DFT results

| formula | space group | case | theory | remark | result | observed |
|---|---|---|---|---|---|---|
| Se (selenium) | P3121 | +1.5% isotropic strain within the (0001) plane | PET-MAD-S 1.6+D3(BJ) (machine-learned potential) | doubtful: it relaxed to a cell whose proportions differ from the given one's by over 8%; without LO-TO splitting | highest zone-center phonon 225 cm⁻¹ | unstrained Se (trigonal, P3121): highest zone-centre phonon 233 cm⁻¹ (vibrational spectroscopy) |
| MgY4ScFe2 | R-3m | - | DFT-LDA | - | magnetic moment 0.24 μB per atom | - |
| Au3Y3Sb4 | I-43d | +1.2% isotropic strain within the (001) plane | PET-MAD-S 1.6 (machine-learned potential) | - | volume 24.6 Å³ per atom | unstrained Au3Y3Sb4 (I-43d): volume 23.66 Å³/atom (diffraction) |
| Sn2PI | Pmc21 | - | DFT-LDA | - | density of states at the Fermi level 0.255 states/eV per atom | - |
| TaNb2WC4 | Pmm2 | +3% biaxial strain in the (001) plane | MACE-MPA-0 (machine-learned potential) | - | volume 11.7 Å³ per atom | - |
| RuTiPb2O6 | P4/mmm | - | DFT (PBE) | - | magnetic moment 0.08 μB per atom | - |
| ZrTi2N3 | Cmmm | - | PET-OMat-S (machine-learned potential) | - | bulk modulus 246 GPa | - |
| WGe2 (tungsten digermanide) | I4/mmm | +1% biaxial strain parallel to (100), zero out-of-plane strain | DFT (PBEsol) | - | mean distance to the nearest neighbour 2.693 Å; shortest distance from W to its first shell of neighbours 2.706 Å; longest distance from W to its first shell of neighbours 2.796 Å | - |
| L10 PdMn | - | - | SCAN | - | computed band gap 0.00 eV | - |
| HfSeS | P-3m1 | -4.5% isotropic strain within the (0001) plane | PBE+D3(BJ) | doubtful | energy relative to the unstrained cell 44.86 meV/atom | - |
| SnTlIn2Ti12 | P-6m2 | - | DFT (PBEsol) | - | volume 17.5 Å³ per atom | - |
| GaInSeTe | Cm | -1% isotropic strain within the (100) plane | DFT (PBEsol) | - | lattice constant a 17.89 Å; lattice constant b 4.111 Å; lattice constant c 8.143 Å; density 6.677 g/cm³; mean distance to the nearest neighbour 2.824 Å; shortest distance from Ga to its first shell of neighbours 2.761 Å | - |